- TiAlRu2 [C2/m]: GAM cell volume per atom 14.0 Å3/atom
- rock-salt AlN, -2% biaxial strain in the (110) plane: PET-OMAD-S+D3(BJ) (machine-learned potential) cell volume per atom 7.8 Å3/atom; vs experimental value: unstrained AlN (P63mc): volume = 10.43 Å³/atom (diffraction)
- In2Ge2O7 [Fd-3m]: DFT-r2SCAN cell volume per atom 10.5 Å3/atom; vs experimental value: In2Ge2O7 (C2/m): volume = 12.54 Å³/atom (diffraction)
- GeSiN2O [Cm], +1% biaxial strain in the (001) plane: DFT-r2SCAN cell volume per atom 13.0 Å3/atom
- PtNi2Si2 [P4/mbm]: DFT-r2SCAN cell volume per atom 12.1 Å3/atom
- Ti3Cu2Al [P4/mmm]: PET-OMat-S (machine-learned potential) cell volume per atom 15.0 Å3/atom
- RuRhZnSn [F-43m]: r2SCAN+rVV10 cell volume per atom 14.8 Å3/atom
- In2BiSbO8 [Immm]: MACE-MPA-0 (machine-learned potential) cell volume per atom 13.4 Å3/atom
- AuH4WNS4 [I-4]: vdW-DF2 cell volume per atom 18.3 Å3/atom
- YLaIrZn [F-43m]: PBEsol+SOC cell volume per atom 21.9 Å3/atom
- Ta3MoSi2C2 [P3m1]: DFT-r2SCAN cell volume per atom 13.5 Å3/atom
- LaAlSeS [Pm]: AM05 cell volume per atom 22.2 Å3/atom
- HfTiMnRh [P4mm]: DFT-r2SCAN cell volume per atom 15.0 Å3/atom
- MgHfN2 [I41/amd]: SCAN+rVV10 cell volume per atom 10.9 Å3/atom
- tetragonal GeS2 [I-42d]: DFT-r2SCAN cell volume per atom 24.1 Å3/atom; vs experimental value: volume = 22.88 Å³/atom (diffraction)
- AuCaBi [F-43m]: PBEsol+SOC cell volume per atom 26.8 Å3/atom; vs experimental value: volume = 26.80 Å³/atom (diffraction)
- Ba2AgAuSb2 [Pc], +1% uniaxial strain along [100]: DFT-r2SCAN cell volume per atom 31.8 Å3/atom
- Sc2SbSe [P-6m2]: DFT (LDA) cell volume per atom 21.9 Å3/atom
- Ba2TaSnO6 [P4/mmm], -1.5% uniaxial strain along [110]: DFT-r2SCAN cell volume per atom 14.4 Å3/atom
- HfSeTe [P3m1], at 1.5 GPa: DFT (LDA) cell volume per atom 24.5 Å3/atom
- Ba2SrCaSe4 [Cmmm]: DFT (LDA) cell volume per atom 30.6 Å3/atom
- CdZnHg2STe3 [Amm2], -0.8% biaxial strain in the (001) plane: PET-OMat-S (machine-learned potential) cell volume per atom 32.0 Å3/atom
- K2AcLaSe4 [P2/m]: SCAN+rVV10 cell volume per atom 32.8 Å3/atom
- ZnGa7 [Fm-3m]: DFT (LDA) cell volume per atom 16.8 Å3/atom
- MgZr3 [P63/mmc]: DFT-r2SCAN cell volume per atom 22.5 Å3/atom
- HfAu4Ag [C2/m]: vdW-DF2 cell volume per atom 20.6 Å3/atom
- PbHfSe3 [P-1]: DFT-r2SCAN (remark: doubtful: two programs disagree under PBEsol) cell volume per atom 28.7 Å3/atom
- ZrTiRh [P4/nmm]: HSE03 cell volume per atom 17.1 Å3/atom
- MgY2InO [P4/mmm]: DFT-r2SCAN cell volume per atom 22.0 Å3/atom
- AgCdAsO4 [I-4]: DFT-PBEsol cell volume per atom 16.3 Å3/atom
- InGa5N6 [P3m1]: DFT-HSE06 cell volume per atom 12.0 Å3/atom
- Cd4Zn3S5Te2 [R3m], +0.5% biaxial strain in the (0001) plane: PET-OMat-S+D3(BJ) (machine-learned potential) cell volume per atom 25.1 Å3/atom